DFT results

| Crystal | Symmetry | System | Theory | Remark | Magnetization M [Bohr magnetons per atom] | observed |
|---|---|---|---|---|---|---|
| O4 Ru1 Ti1 | Cmmm | (010)-oriented surface, 13.2 Å film | GGA-PBEsol | - | 0.1 | - |
| Co1 Mn1 | P-6m2 | (11-20)-oriented surface, 7.3 Å film | GGA-PBE | doubtful | 1.0 | - |
| K1 Se2 Ti1 | R3m | (11-20)-oriented surface, 3.7 Å film | DFT-LDA | - | 0.2 | - |
| Al1 As1 Mn2 | P21 | - | r²SCAN | - | 1.2 | - |
| B4 Fe2 Mo1 | Immm | - | r²SCAN | - | 0.3 | - |
| B1 Fe1 | - | film, in (001) orientation,, about 7 Å thick, with Al for the outermost B | GGA-PBEsol | - | 0.6 | - |
| B1 Fe1 Ni1 | Ima2 | (010)-oriented surface, 7.5 Å film | GGA-PBEsol | - | 0.8 | - |
| Fe1 Ni1 | P4/nmm | (110)-oriented surface, 5.3 Å film | DFT-LDA | - | 1.7 | - |
| L12 Ni3Al | - | (111)-oriented surface, 8.1 Å film | r²SCAN | - | 0.3 | - |
| Cu1 O1 | - | film, in (101) orientation,, about 8 Å thick, with S for the outermost O | AM05 | doubtful: the cells may be in different spin or electronic states, so their differences needn't come from the stated change | 0.0 | - |
| L12 TiCo3 | Pm-3m | - | GGA-PBE | - | 0.5 | - |
| Cr1 O4 Sn1 | Cmmm | (100)-oriented surface, 6.5 Å film | GGA-PBEsol | - | 0.3 | - |
| MnFe2Ni3 | Pmmm | (110) surface, 6.1 Å film | GGA-PBEsol | - | 1.8 | - |
| hcp Ni | P63/mmc | (10-10) surface, 4.2 Å film | r2SCAN+rVV10 | - | 0.8 | - |
| Eu1 Gd1 O2 | R3m | - | GGA-PBE | - | 3.6 | - |
| Ba2 F2 Mn2 O1 Se2 | I4/mmm | (100)-oriented surface, 4.2 Å film | AM05 | - | 1.1 | - |
| Bi2 Fe1 O6 Ru1 | R3 | - | AM05 | - | 0.4 | - |
| Mn3Sn | P63/mmc | - | GGA-PBEsol | - | 1.2 | - |
| CaCu5-type LaNi5 | - | - | GGA-PBEsol | - | 0.2 | - |
| Heusler TiAlCo2 | Fm-3m | - | rSCAN | doubtful | 0.3 | saturation moment per atom = 0.185 μB |
| Mn1 Se1 | - | film, in (001) orientation,, about 8 Å thick | GGA-PBEsol | not the ground state | 2.3 | - |
| ordered W0.5Mo0.5Al3 | P-1 | - | GGA-PBEsol | - | 0.1 | - |
| Mn1 Ni2 | - | film, in (110) orientation,, about 8 Å thick | WC | - | 1.6 | - |
| L12 Fe3Ge | - | (111)-oriented surface, 4.1 Å film | GGA-PBEsol | - | 1.7 | - |
| BaSrMn2O6 | P-6m2 | - | GGA-PBE | not the ground state | 0.6 | - |
| Co3Si2 | P-6m2 | (11-20) surface, 5.6 Å film | r2SCAN+rVV10 | - | 0.6 | - |
| Na2RuO3 | C2/m | - | GGA-PBEsol | - | 0.3 | - |
| NiAs-type MnTe | - | - | DFT-LDA | not the ground state | 2.0 | - |
| Cr1 S2 Ti1 | P-3m1 | (10-10)-oriented surface, 11.7 Å film | GGA-PBE | - | 0.9 | - |
| Li1 Mn1 Na1 O8 Ta3 | R3m | - | GGA-PBE | - | 0.1 | - |
| Ba3 Cd1 Fe2 O6 | C2/m | - | GGA-PBE | - | 0.6 | - |
| Ge1 O4 V1 | Cmmm | (100)-oriented surface, 6.3 Å film | GGA-PBEsol | - | 0.2 | - |